Calculated properties

HSE06@PBE run on wurtzite indium(III) phosphide(10-10) [P6_3mc], 3.6 Å thin film finished: calculated band gap = 2.5 eV; vs measured: InP (P63mc): band gap = 1.42 eV (nanostructure, 300 K, photoluminescence)
PBEsol run on IrCo2Pt [I-4m2] finished: formation energy = 0.0 eV/atom
HSE03 run on ordered Al0.5In0.5GaCuO4 [Pm] finished: net magnetic moment = 0.1 μB/atom
LDA run on ordered InP0.5As0.5(11-20) [R3m], 8.5 Å thin film finished: ionization energy = 5.2 eV
PBE run on ordered MgSbSe0.5S2.5, isolated sheet (remark: doubtful: the cell and its end members may not have kept one structure) finished: energy of mixing from MgSbSe3 and MgSbS3 as such sheets = 0.081 meV/atom
PBE+D3 run on Zn2Al5 [C2/m], Hg atom occupying a Zn lattice site, substituted fraction x = 1/10 (remark: doubtful: it includes the strain energy of another functional's geometry) finished: substitution energy = 0.5 eV
HSE06 run on Ga5N2PSbAs [Cm] finished: calculated band gap = 0.0 eV
PBE run on FeCu(110) [P4/mmm], 5.2 Å thin film finished: density of states within about 0.2 eV of the Fermi level = 1.017 states/eV per atom, spin polarisation near the Fermi level = -65.55 %, largest spin moment on one atom = 3.085 μB
PBE run on rock-salt YSb [Fm-3m] finished: density of states within about 0.2 eV of the Fermi level = 0.145 states/eV per atom
HSE06 run on NbVO5(010) [Cm], 9.2 Å thin film finished: calculated smallest direct gap = 3.372 eV
r2SCAN run on CO2 (carbon dioxide) [P6_222] finished: volume = 8 Å³/atom; vs measured: CO2 (Pa-3): volume = 14.82 Å³/atom (150 K, diffraction)
PBEsol run on LiPt [P-6m2], (11-20) surface, 8.3 Å film finished: density of states within about 0.2 eV of the Fermi level = 0.536 states/eV per atom
LDA run on 2H-tungsten telluride [P6_3/mmc], isolated sheet, 3L finished: cleavage energy = 0.2 J/m2
r2SCAN run on CaFe2P2, thin (101)-oriented layer, thickness ~7 Å, As replacing the outermost P atoms (remark: doubtful) finished: work function = 4.7 eV
PBE+D3 run on ordered Mg0.5Zn0.5O [Pm], N atom occupying an O lattice site (site 6 of 8), doped with 6.25% nitrogen finished: calculated widest gap near the Fermi level = 1.048 eV, calculated gap between filled and empty levels = 0.181 eV; vs measured: Mg0.5Zn0.5O (alloy): band gap = 4.5 eV (film, metastable solid solution)
PBEsol run on ordered PbS0.5Te0.5 [R-3m] finished: lattice constant a = 4.364 Å, lattice constant c = 21.33 Å
r2SCAN run on NaAgCo2O4(010) [C2/m], 5.7 Å thin film finished: ionization energy = 3.9 eV
PBEsol run on TaSi3C2Ge2(11-20) [P3m1], 5.1 Å thin film finished: work function = 4.6 eV
PBEsol run on TaSi2 (tantalum disilicide) [P3_112], neutral C in an interstitial position, Ta-rich case, periodic cell with 27 atoms finished: formation energy = 3.5 eV
PET-OMat-S (machine-learned potential) run on Sc3GaIn2N6 [Pm] (remark: doubtful: the cell and its end members may not have kept one structure) finished: energy of mixing from Sc2InN3 and Ga2InN3 in the P21/m structure = 44.16 meV/atom
SCAN run on Ga3AsSb2 [I-4m2] finished: calculated band gap = 0.0 eV
PBEsol run on P (phosphorus), substitutional Si atom in a sheet, substituted fraction x = 1/32 finished: electron affinity = 5.0 eV
PBEsol run on ordered GaSb0.25As0.75 [P-43m] finished: volume = 24 Å³/atom
SCAN run on hexagonal germanium oxide finished: calculated widest gap near the Fermi level = 3.882 eV, calculated gap between filled and empty levels = 3.882 eV; vs measured: band gap = 6.6 eV (hexagonal, quartz type)